Simulation summary

## CoNiAs (P-62m)
OFR2 results
electronic density of states near the Fermi level (within about 0.2 eV): 0.701 states/eV per atom

## RuWO<sub>5</sub> (Amm2), (100) plane strained biaxially by +1.5%, remaining dimensions unchanged
DFT-r2SCAN results
electronic density of states near the Fermi level (within about 0.2 eV): 0.230 states/eV per atom
strain energy: 8.466 meV atom⁻¹
direction-averaged in-plane stress σ<sub>ip</sub> (positive for tension): 7.168 GPa

## D019 Mn<sub>3</sub>Ge, +1.5% [0001] uniaxial strain
MS-PBEl results
electronic density of states near the Fermi level (within about 0.2 eV): 0.670 states/eV per atom
spin polarisation in the vicinity of the Fermi level: -17.94 %
maximum local spin moment: 3.309 Bohr magnetons
experiment: unstrained Mn3Ge (hexagonal, breathing kagome, P63/mmc): ordered moment 2.2 μB (for Mn, 10 K, polarized neutron diffraction)

## BaPt<sub>3</sub>Cu<sub>2</sub> (P6/mmm), ε = +2.4% along [0001], all other strain components zero
DFT-r2SCAN results
electronic density of states near the Fermi level (within about 0.2 eV): 0.386 states/eV per atom
strain energy: 6.914 meV atom⁻¹
axial stress under uniaxial loading (tensile positive): 5.285 GPa

## RhLiZnGa (Pm), +2.25% [001] uniaxial strain
DFT-HSE06 results
electronic density of states near the Fermi level (within about 0.2 eV): 0.207 states/eV per atom

## 2H-NbS2 (P63/mmc), +1.5% biaxial strain in the (0001) plane
r2SCAN+D3(BJ) results
electronic density of states near the Fermi level (within about 0.2 eV): 0.948 states/eV per atom
strain energy: 6.309 meV atom⁻¹
direction-averaged in-plane stress σ<sub>ip</sub> (positive for tension): 3.586 GPa

## BaSrNi<sub>2</sub>Zn<sub>2</sub>Ge<sub>4</sub> (C222), at a pressure of 8 GPa
DFT-r2SCAN results
electronic density of states near the Fermi level (within about 0.2 eV): 0.445 states/eV per atom

## BaPbSnBiO<sub>6</sub> (F-43m)
DFT-PBEsol results
electronic density of states near the Fermi level (within about 0.2 eV): 0.111 states/eV per atom

## Eu<sub>2</sub>MgZnAl<sub>6</sub> (C222), +3% biaxial strain parallel to (100)
DFT-HSE06 results
remark: doubtful
electronic density of states near the Fermi level (within about 0.2 eV): 0.208 states/eV per atom

## NbMoCu3Al3 (Pmm2)
vdW-DF-C09 results
electronic density of states near the Fermi level (within about 0.2 eV): 0.568 states/eV per atom

## La<sub>2</sub>Zn<sub>2</sub>Cu (C2/m)
DFT-r2SCAN results
electronic density of states near the Fermi level (within about 0.2 eV): 0.721 states/eV per atom
G<sub>Hill</sub>: 16.57 GPa
E<sub>VRH</sub>: 44.98 GPa
Poisson's ratio ν<sub>H</sub> in the Hill approximation: 0.357
polycrystalline longitudinal sound velocity: 3.320 km/s
aggregate shear-wave velocity V<sub>S</sub>: 1.565 km/s

## Cs2KVI6 (#225)
PBEsol+SOC results
remark: doubtful: the average over energy may be far from the value at the Fermi level itself, and can even change the other way
electronic density of states near the Fermi level (within about 0.2 eV): 0.751 states/eV per atom

## Bi3Se4 (R-3m), -1% uniaxial strain along [0001]
TM results
electronic density of states near the Fermi level (within about 0.2 eV): 0.380 states/eV per atom

## TiMo<sub>2</sub>SiN<sub>2</sub> (P4mm), constrained to the CrMo<sub>2</sub>SiN<sub>2</sub> lattice
DFT-r2SCAN results
electronic density of states near the Fermi level (within about 0.2 eV): 0.838 states/eV per atom

## GdRuGe<sub>2</sub> (P2<sub>1</sub>/m)
DFT-r2SCAN results
electronic density of states near the Fermi level (within about 0.2 eV): 0.331 states/eV per atom
spin polarisation in the vicinity of the Fermi level: -6.37 %
maximum local spin moment: 6.822 Bohr magnetons

## MnFe<sub>5</sub>CoNi (Immm), +3% biaxial strain parallel to (001)
DFT-r2SCAN results
electronic density of states near the Fermi level (within about 0.2 eV): 0.612 states/eV per atom
spin polarisation in the vicinity of the Fermi level: -46.20 %
maximum local spin moment: 2.883 Bohr magnetons